Simulation summary

B3LYP run on BaEr2ZnO5 (Pnma) finished: volume = 13.9 Å³ per atom; vs experiment: volume 13.72 Å³/atom (diffraction)
optB86b-vdW run on ferberite (ferrous tungstate) finished: volume = 10.9 Å³ per atom; vs experiment: volume 11.66 Å³/atom (diffraction)
r2SCAN+D4 run on orthorhombic dicobalt silicide finished: volume = 10.3 Å³ per atom; vs experiment: volume 10.89 Å³/atom (diffraction)
vdW-DF-cx run on cubic CsSnCl3 (Pm-3m) finished: volume = 33.9 Å³ per atom; vs experiment: volume 33.35 Å³/atom (diffraction)
DFT-LDA run on Bi6Cu3S10I (Pnma) finished: volume = 22.5 Å³ per atom; vs experiment: volume 23.98 Å³/atom (296 K, diffraction)
DFT (r2SCAN) run on Cd4P2I3 (Pbca) finished: volume = 29.5 Å³ per atom; vs experiment: volume 28.83 Å³/atom (diffraction)
DFT (PBEsol) run on yttrium iron garnet (Y3Fe5O12) finished: volume = 11.5 Å³ per atom; vs experiment: volume 11.85 Å³/atom (diffraction)
HSE06+D3 run on orthorhombic osmium diboride finished: volume = 8.8 Å³ per atom; vs experiment: volume 9.18 Å³/atom (diffraction)
vdW-DF-cx run on rutile MgF2 (P42/mnm) finished: volume = 11.2 Å³ per atom; vs experiment: volume 10.88 Å³/atom (diffraction)
PBE+U run on monoclinic nickel diphosphide finished: volume = 15.2 Å³ per atom; vs experiment: volume 14.59 Å³/atom (diffraction)
LAK run on EuCdGeS4 (Ama2) finished: volume = 25.1 Å³ per atom
r2SCAN+D4 run on α-diplatinum silicide finished: volume = 15.3 Å³ per atom; vs experiment: volume 15.49 Å³/atom (diffraction)